Computed values

r²SCAN gives Eu2SbI in R-3m a modulus of rigidity (G) of 17 GPa and an elastic modulus (E) of 42 GPa.

HSE06 predicts that SrRhF6 in P-1 has a computed band gap Eg of 2.28 eV.

Boltzmann equation in the hybrid HSE06 predicts that α-Rh₂O₃ (temperature: 300) has a HSE06 lattice thermal conductivity κ_lat at room temperature, averaged over x, y and z of 82.72 W/m-K, a lattice thermal conductivity along the least conductive direction at room temperature (BTE, HSE06) of 81.02 W/m-K, a κph anisotropy ratio (max/min, 300 K, HSE06-BTE) of 1.06, a mean fractional phonon linewidth ⟨Γ/ω⟩ at room temperature from HSE06 of 0.4 % and a HSE06 BTE fraction of phonon thermal conductivity arising from intermode tunneling at room temperature of 0.24 %.

r²SCAN+U, with HSE06's ε∞ gives Pr2NiMnO6 in P21/c an εs of 18.6. When it is measured, the static permittivity is 23 (dielectric measurement without dispersion).

r²SCAN predicts that Ti₄BeN₂(131) surface in Cmcm, #63 has a surface formation energy of 2.42 J m-2.

r²SCAN+rVV10 gives SiAsS in P-1 a total magnetic moment per atom of 0.00 Bohr magnetons per atom.

PBEsol gives Fe₅Co₃ in Im3̄m, #229 an average phonon-limited current spin polarization of 89 %, a maximum spin polarization of the phonon-limited current over all directions of 89 %, an unsigned mean current spin polarisation with phonon scattering alone of 89 % and an intrinsic (phonon-limited) resistivity along the easy transport direction at room temperature of 2.77 μΩ·cm.

r²SCAN gives Ta₃NbW in I4mm, #107 a modulus of rigidity (G) of 56 GPa and an elastic modulus (E) of 154 GPa.

r²SCAN predicts that BaAu₃Cd₂(021) surface in Cmcm, #63 has a surface formation energy of 0.71 J m-2.

phonons at Γ and the response to a field (r²SCAN) gives ordered CdSiSb₀.₅As₁.₅ in C2, #5 an ε_static as supplied to AMSET of 14.8 and an effective POP energy of 23 meV.

r²SCAN+rVV10 gives Mo₂TcSe₃I in P1̄, #2 an E_form of -0.63 eV atom⁻¹.

r²SCAN predicts that CaRhIn₄(011) surface in Pmma, #51 has a surface formation energy of 0.86 J m-2.

HSE06 gives CaAg₂(CO₃)₂ in P1̄, #2 a computed band gap Eg of 3.36 eV.

r²SCAN predicts that TaBSe in R3̄m, #166 has an E_form of -0.87 eV atom⁻¹.

r²SCAN with the coupling to phonons predicts that In₄PS₃ in I4/mmm, #139 has an electronic heat capacity coefficient calculated with r2SCAN, after any correction for spin-orbit interaction of 12.73 mJ/(mol K²).

r²SCAN predicts that Ca₂Pd₄In₃ in C2/m, #12 has a modulus of rigidity (G) of 22 GPa and an elastic modulus (E) of 57 GPa.

r²SCAN+rVV10 gives ZnGaPS in R3m, #160 an atomic volume of 19.8 Å³ per atom.

AMSET (on HSE06's bands) predicts that monoclinic GaTe in C2/m has a μe in the photodiode of 197.4 cm²/(V s) and a photodiode hole mobility μh of 75.8 cm²/(V s).

Boltzmann equation in r²SCAN+rVV10, with Hf's mass set to 232 gives half-Heusler HfPtSn (temperature: 300, grain: 20, mass of: Hf, mass: 232.0) a r2SCAN Boltzmann-transport lattice thermal conductivity κ_lat at room temperature, averaged over x, y and z, with the mass of one element artificially changed of 17.93 W/m-K, a largest principal value of the r2SCAN BTE lattice thermal conductivity tensor at room temperature with the mass of one element artificially altered of 17.93 W/m-K, a lowest directional κL at room temperature (r2SCAN, phonon BTE, mass of one element altered) of 17.93 W/m-K, a κL,max/κL,min at room temperature (r²SCAN, BTE, mass of one element modified) of 1.00, an orientationally averaged lattice thermal conductivity κl at room temperature with monoisotopic elements and mass substitution on one species (Peierls–Boltzmann equation, r2SCAN) of 18.29 W/m-K and a mean relative phonon linewidth at room temperature (BTE, r2SCAN, one element's mass changed) of 0.40 %.

r²SCAN predicts that Ti₂Ga₃ in P4/m, #83 has a total magnetic moment per atom of 0.00 Bohr magnetons per atom.

r²SCAN gives SrMg₂Pd in Cmcm, #63 an electrical resistivity of a square nanowire 8 nm wide at room temperature (r2SCAN, with any SOC correction) of 20.3 μΩ·cm, a Drude relaxation time at room temperature of 14.2 fs, a ρph(77 K) from Ziman's formula (r2SCAN, with any SOC correction) of 2.94 μΩ·cm, a ħω_p (r²SCAN) of 4.53 eV, a phonon-limited TCR at room temperature (r2SCAN, including any SOC correction) of 0.357 % per K and a ρ_max/ρ_min over directions (r2SCAN, SOC-corrected where applicable) of 2.29.

r²SCAN+U gives cubic RbNiF3 in Pm-3m a modulus of rigidity (G) of 47 GPa and an elastic modulus (E) of 120 GPa.

Boltzmann equation in r²SCAN gives ZrO2 in P42/nmc (temperature: 300, grain: 1) a Tr(κL)/3 at room temperature from DFT (r2SCAN) and the Boltzmann transport equation of 5.47 W/m-K, a lattice thermal conductivity along the least conductive direction at room temperature (BTE, r2SCAN) of 4.34 W/m-K, a r2SCAN Boltzmann-transport lattice thermal conductivity anisotropy (highest/lowest direction) at room temperature of 1.39, an average phonon linewidth-to-frequency ratio at room temperature from the Boltzmann transport equation with r2SCAN of 5.10 %, an off-diagonal share of the lattice thermal conductivity at room temperature from r2SCAN Boltzmann transport of 8.65 % and a r2SCAN-BTE mean phonon thermal conductivity κph at room temperature with 1 nm grains of 1.72 W/m-K. Experimentally, it has a thermal conductivity of 2.3 W/(m K) (TZP ceramic).

DD-r²SCANH with spin-orbit coupling predicts that YAP (YAlO₃) has a computed band gap Eg of 8.64 eV.